First-principles data

| Crystal | Space group | System | expt. | Theory | Remark | Result |
|---|---|---|---|---|---|---|
| Mo3VSe8 | Imm2, no. 44 | - | - | rev-vdW-DF2 | - | V/N 20.3 Å^3/atom |
| C6H16B2Cl4N2 | P-1, no. 2 | +4.5% biaxial strain in (001), no Poisson relaxation | - | r2SCAN+D3(BJ)-ATM | - | orientationally averaged effective hole mass (harmonic average) 4.472 mₑ |
| Ag3Pd5 | C2/m, no. 12 | C2/m chemical order, 54% hetero-pairs | - | DFT-r2SCAN | - | V/N 15.7 Å^3/atom |
| SO3 | P21/c | +6.75% shear strain between [001] and [010] | - | mBEEF | - | calculated direct gap E_g,dir 6.231 eV |
| L12 TiPt3 | Pm-3m | -1% uniaxial strain along [001] | unstrained TiPt3 (Pm-3m): volume = 14.80 Å³/atom (diffraction) | rMS-RPBEl | - | V/N 14.9 Å^3/atom |
| KGa6 | Pm-3m, no. 221 | - | - | DFT-r2SCAN | - | V/N 30.7 Å^3/atom |
| InGaAl2P2SbAs | Cm, no. 8 | biaxial ε_∥ = -3%, (010) plane | - | DFT-PBEsol | - | calculated direct gap E_g,dir 0.234 eV |
| MnFeCo3PtNi2 | P2/m, no. 10 | biaxial ε_∥ = +3.6%, (001) plane | - | TM | - | electronic DOS in a window of about ±0.2 eV centered on the Fermi energy 0.894 states/eV per atom; spin polarization P close to the Fermi level -46.03 %; maximum site-projected spin moment 3.267 Bohr magnetons |
| Hf4Fe3Co | P4/mmm, no. 123 | - | - | MACE-MPA-0 (machine-learned potential) | - | V/N 15.4 Å^3/atom |
| LaNi2S4 | I41/a, no. 88 | ferromagnetic | - | optB88-vdW | - | maximum site-projected spin moment 0.283 Bohr magnetons |
| CoC4N2H4Cl2 | Cmmm, no. 65 | - | - | rVV10 | - | net spin moment 0.08 Bohr magnetons per atom |
| FeCoCd | P3m1, no. 156 | - | - | DFT-PBEsol | - | V/N 13.5 Å^3/atom |
| NbNi8 | I4/mmm | +1.5% biaxial strain in the (100) plane | - | DFT-PBEsol | - | electronic DOS in a window of about ±0.2 eV centered on the Fermi energy 1.319 states/eV per atom; spin polarization P close to the Fermi level -20.48 %; maximum site-projected spin moment 0.136 Bohr magnetons; strain energy 6.021 meV per atom; direction-averaged in-plane stress σ_ip (positive for tension) 5.978 GPa |
| NaF5 | I41/amd, no. 141 | at 20 GPa | - | GW (G0W0 from r2SCAN) | - | calculated direct gap E_g,dir 2.029 eV; median optical transition energy 2.351 eV |
| rhombohedral AgBiSe2 | R-3m, no. 166 | at 1.5 GPa | - | WC | - | median optical transition energy 2.206 eV |
| BaB2O4 | R3c, no. 161 | uniaxially strained by +1% along [0001] | - | PET-OMat-S (machine-learned potential) | - | strain energy 0.185 meV per atom; stress along the uniaxial loading direction (positive for tension) 0.388 GPa |
| BaSrCuP2 | Cmc21 | +2% biaxial strain in the (001) plane, other dimensions held | - | r2SCAN-L | - | electronic DOS in a window of about ±0.2 eV centered on the Fermi energy 0.617 states/eV per atom |
| Li10Zn4O9 | P42/nmc | +1.5% biaxial strain in the (001) plane | - | DFT-PBEsol | - | V/N 9.6 Å^3/atom |
| CdSnS2 | Amm2, no. 38 | - | - | rVV10 | - | electronic DOS in a window of about ±0.2 eV centered on the Fermi energy 0.202 states/eV per atom; mean Fermi speed 4.027 10⁵ m/s |
| AlCrRh4Ga2 | P4/mmm, no. 123 | at 12 GPa | - | MACE-MPA-0 (machine-learned potential) | - | V/N 13.2 Å^3/atom |
| MnPd5Si | P4/mmm, no. 123 | +3.6% biaxial strain in (001), no Poisson relaxation | - | DFT-PBEsol | - | strain energy 41.93 meV per atom; direction-averaged in-plane stress σ_ip (positive for tension) 11.62 GPa |
| TaMnNi5Rh | Pmmm, no. 47 | +1.6% strain along the [010] axis, no transverse cell relaxation | - | MS1 | - | net spin moment 0.74 Bohr magnetons per atom |
| SiGeS4 | I-4, no. 82 | - | - | DFT-HSE06 | - | V/N 23.4 Å^3/atom |
| MgTaCu4 | F-43m, no. 216 | biaxial ε_∥ = +1.5%, (001) plane | - | DFT (LDA) | - | electronic DOS in a window of about ±0.2 eV centered on the Fermi energy 0.725 states/eV per atom |
| Sr2ZrHfO6 | C2/m | - | - | DFT-HSE06 | - | calculated direct gap E_g,dir 5.508 eV |
| Ti2Co3Ir | R-3m | +3.38% shear strain between [11-20] and [0001] | - | PET-OMAD-S (machine-learned potential) | - | strain energy 5.384 meV per atom; σ_shear 4.004 GPa |
| TaNb2VO10 | Cm | at 8 GPa | - | DFT-r2SCAN | - | distance from Nb to its farthest first-shell neighbor 2.108 Å; ΔV/V_0 -9.592 % |
| HgZn4S2Te3 | R3m | - | - | PET-OMAD-S (machine-learned potential) | - | Voigt–Reuss–Hill shear modulus 21.25 GPa; Young's modulus (Voigt–Reuss–Hill average) 56.14 GPa; C11 80.67 GPa; C12 34.49 GPa; C13 34.34 GPa; C33 105.3 GPa |
| SrYAgSe3 | Cmcm, no. 63 | biaxial ε_∥ = +0.5%, (100) plane | - | DFT-r2SCAN | - | distance from Y to its farthest first-shell neighbor 2.960 Å; ε_⊥ (normal to the (100) plane) -0.273 % |
| Hf4Ta4MnFe7 | P-43m, no. 215 | - | - | SevenNet-l3i5 (machine-learned potential) | - | V/N 14.8 Å^3/atom |
| SbFeO3 | R3c, no. 161 | - | - | CHGNet 0.3.0 (machine-learned potential) | not the ground state | C44 20.89 GPa; VRH Poisson's ratio 0.345; polycrystalline longitudinal sound velocity 4.113 km s⁻¹; aggregate shear-wave velocity V_S 1.999 km s⁻¹; Debye characteristic temperature from elastic data 285.1 K |
| ZrO2 | P42/nmc | +1.5% shear strain between [001] and [110] | - | MS1 | - | m_e* 0.84 mₑ |